Computed values

Crystal & Symmetry & Method & Atomic volume [Å³/atom] & experimental value \\
\hline
Au$_2$In$_2$SnSb & R3m & SevenNet-l3i5 (machine-learned potential) & 26 & - \\
NbMo$_3$S$_2$Se$_6$ & P3m1 & rVV10 & 21 & - \\
YAgO$_2$ & P2/m & PBEsol & 15 & - \\
chalcopyrite zinc tin diarsenide & - & HISS & 25 & volume 25.04 Å³/atom (diffraction) \\